F$_6$NiTa (Fm$\bar{3}$m) / r²SCAN / V/N: 16 Å³ per atom
HfCo2Sn (P42/mmc) / PBEsol / energy relative to the Fm$\bar{3}$m ordering: 168.5 meV atom⁻¹
CuMn$_7$N$_2$ (P4/mmm) / HSE12s / total magnetic moment per atom: 2.7 μ_B/atom
TaTiW$_6$ (P4/mmm) / PET-OMat-S (machine-learned potential) / lowest ω$_{opt}$(Γ) (< 0 if imaginary): 124.0 cm^-1
I$_2$NbO (C2/m) / HSE06+D3 / calculated energy band gap: 1.6 eV; vs experimental value: I2NbO (C2): optical gap 1.74 eV (nanostructure, 100 nm, optical absorption)
C$_3$Ge$_5$ (P$\bar{4}$m2) / r²SCAN / lattice constant a: 3.440 Å / unit-cell parameter c: 10.14 Å / density: 5.523 g cm⁻³ / average nearest-neighbor distance: 2.090 Å
Ti4Al2CN (P-31m), at 20 GPa / SCAN+rVV10 / D(E) averaged from about 0.4 eV below to about 0.4 eV above E$_F$: 0.379 states/eV per atom
SSb$_2$Se$_2$ (R3m) / sX-LDA / calculated minimum vertical band gap: 0.381 eV / harmonic mean of the directional hole effective masses: 0.335 m₀; vs experimental value: SSb2Se2 (alloy, Pnma): band gap 1.25 eV (nanostructure, optical absorption)
G-phase Al$_{12}$Mn, under 10 GPa / HSE06 / D(E) averaged from about 0.4 eV below to about 0.4 eV above E$_F$: 0.171 states/eV per atom
Sn2BiScSe2S3 (Cm), +1.2% biaxial strain in the (001) plane / r²SCAN / V/N: 27 Å³ per atom
GaO$_4$Ta (C2/m) / SCAN / harmonic mean of the directional hole effective masses: 2.670 m₀
As$_3$B$_7$Sb$_4$ (R3), (0001) biaxial strain, ε = -3.6% / PBEsol (remark: doubtful: two programs disagree under PBEsol) / total energy per atom referenced to zero strain: 43.15 meV atom⁻¹
Ba2In7Sn (P-4m2) / r²SCAN / average nearest-neighbor distance: 3.096 Å / lattice constant a: 5.081 Å / unit-cell parameter c: 11.87 Å / average distance from the In site to the atoms in its nearest-neighbour shell: 2.959 Å
Cd$_2$MgTe$_4$Zn (P$\bar{4}$2m) / GAM (remark: without LO-TO splitting) / highest Γ-point phonon frequency: 218 cm^-1
Co3Ni (P63/mmc) / PBEsol / D(E) averaged from about 0.2 eV below to about 0.2 eV above E$_F$: 0.678 states/eV per atom / near-E$_F$ spin polarization: -53.38 % / maximum spin magnetic moment on a single atom: 1.616 μB / E$_{MAE}$ (easy axis > 0): 0.006 meV atom⁻¹ / magnetocrystalline anisotropy energy per unit volume (positive values favor an easy axis): 0.093 MJ/m³ / orbital moment of the most magnetic element: 0.066 μB
Na2La2AsCl5 (I4/mmm) / PET-OMat-S+D3(BJ) (machine-learned potential) / V/N: 31 Å³ per atom
Ge$_2$Si$_2$TiV (F222) / PBEsol (remark: without LO-TO splitting) / highest Γ-point phonon frequency: 423 cm^-1
AlB2-type B$_2$Ti (P6/mmm) / HSE06 / V/N: 8 Å³ per atom; vs experimental value: volume 8.55 Å³/atom (diffraction)
SiO2 (Cc), +1.5% biaxial strain in the (001) plane / Tersoff (force field) / total energy per atom referenced to zero strain: 3.178 meV atom⁻¹ / average in-plane normal stress (+ tensile, − compressive): 2.155 GPa
AsGeSe (Pnna) / rev-vdW-DF2 / V/N: 26 Å³ per atom; vs experimental value: volume 24.94 Å³/atom (diffraction)
Ta2W4Mo (R-3m), +2.4% uniaxial strain along [0001] / LDA / D(E) averaged from about 0.2 eV below to about 0.2 eV above E$_F$: 0.377 states/eV per atom
Sc4IrCoPd2 (R-3m) / MACE-MPA-0 (machine-learned potential) / heat of formation: -0.8 eV atom⁻¹
In$_6$S$_2$Te$_7$ (C2/m) / SG4 (remark: doubtful: it includes the strain energy of another functional's geometry) / heat of formation: -0.3 eV atom⁻¹
NiAl2Cu3 (Pmmm) / SevenNet-l3i5 (machine-learned potential) / Hill-averaged shear modulus G$_H$: 33.22 GPa / Young's modulus E in the Hill approximation: 92.17 GPa / Poisson's ratio from the Hill-averaged bulk and shear moduli: 0.388 / polycrystalline longitudinal sound velocity: 5.154 km/s / polycrystalline shear wave velocity: 2.209 km/s / elastic Debye temperature θ$_D$: 321.7 K
Nb3Ta2Mo2 (R-3m), on the lattice of Nb3Ru2Mo2 / PBEsol / K$_0$: 287 GPa
Ag3AsSe3 (R3c) / PBEsol / heat of formation: 0.0 eV atom⁻¹; vs experimental value: formation enthalpy -102 kJ/mol (at 298 K, by electromotive force measurements)
Li$_3$N (P6/mmm), (0001) biaxial strain, ε = -1% / AM05 / V/N: 11 Å³ per atom; vs experimental value: unstrained Li3N (P6/mmm): volume 11.36 Å³/atom (diffraction)
C$_4$SiTi$_2$V (P3m1) / PET-OMat-S (machine-learned potential) / lowest ω$_{opt}$(Γ) (< 0 if imaginary): 108.2 cm^-1
Mg$_2$O$_6$ScW (R3), R3 atomic arrangement with 12% mixed pairs / r²SCAN / relative energy vs. the R3 ordering with 100% heteroatomic pairs: 168.7 meV atom⁻¹
Sb$_2$Te$_3$ (R$\bar{3}$c), ε_[1$\bar{1}$00] = -2%, uniaxial / r²SCAN (remark: doubtful: the cells may differ in a second way, such as a distortion that only some of them made, so their differences needn't come from the stated change) / min. Sb–1NN distance: 2.872 Å
C$_{22}$H$_{24}$S$_2$ (P$\bar{1}$), under 1.5 GPa / GAM (remark: doubtful) / harmonic mean of the directional hole effective masses: 2.857 m₀
In$_4$S$_5$Sc$_2$Te$_3$ (Pm) / r2SCAN+D3(BJ) / min. Sc–1NN distance: 2.501 Å / maximum distance from Sc to its first-shell neighbors: 2.996 Å